A Sb-on-Ge substitution (next to 1 Ge and 3 Si) in ordered Ge$_{0.75}$Si$_{0.25}$ (R3m) (1-in-21 replacement) was studied in r2SCAN, where its calculated widest DOS gap near the Fermi level E$_F$ equals 0.539 eV and its calculated E$_{gap}$ (HOMO-LUMO) equals 0.000 eV.
Within r2SCAN, MgCdHgTe3 (C222) is found to have a mean interatomic distance between cadmium and its 4 nearest neighbouring atoms of 2.839 angstrom.
A Nb-on-Zr substitution in ZrBr$_3$ (P6$_3$/mcm) (1-in-6 replacement) was studied in PBE+D3(BJ), where its lattice parameter a equals 6.714 angstrom, its lattice parameter c equals 6.126 angstrom, its ⟨d⟩ from the doped site to its 6 NNs equals 2.654 angstrom and its change in cell volume per atom equals -1.335 %.
the rutile HfO$_2$(001) surface (P4$_2$/mnm) (8.0-Å-thick slab) was studied in PBE, where its calculated minimum direct band gap equals 3.388 eV. Measurements on bulk HfO2 (monoclinic, P21/c) find a smallest direct gap of 5.61 eV (powder, 300 K, diffuse reflectance).
Within PBE, CaF2-type CoSi$_2$ (remark: doubtful: it includes the strain energy of another functional's geometry) is found to have an E$_f$ of -0.4 eV per atom. When it is measured, the formation enthalpy is -102.9 kJ/mol, or -0.3555 eV/atom.
Within HSE06@PBE, a sheet of Cd2I3Cl (R-3m) (2 layers) is found to have a calculated energy band gap of 3.0 eV.
ZrTi$_3$SO$_7$ (Cm) was studied in PBEsol, where its conduction-band effective mass equals 1.65 mₑ.
Within PBE+D3(BJ), a 2D sheet of ordered HfSe$_{1.5}$S$_{1.5}$ (Pm) (2-layer-thick film) is found to have an average distance from each atom to its closest neighbor of 2.450 angstrom, a separation of the outermost nuclei along the surface normal of 15.18 angstrom and an average spacing between neighboring layers of 9.043 angstrom.
Within rev-vdW-DF2, a 2D sheet of TaInPI (P3m1) (3-layer-thick film) (remark: doubtful) is found to have a work function Φ of 3.5 eV.
Pb$_2$SnI$_6$ (P$\bar{3}$m1) was studied in PBE+D3(BJ), where its lattice parameter a equals 4.528 angstrom and its lattice parameter c equals 20.92 angstrom.
Within r2SCAN, high-temperature clinoenstatite (MgSiO3) (C2/c) is found to have a closest atom–atom distance of 1.593 angstrom.
YScAl$_2$N$_4$ (C2) was studied in PBEsol, where its lattice parameter a equals 6.268 angstrom, its lattice parameter b equals 12.61 angstrom and its lattice parameter c equals 5.350 angstrom.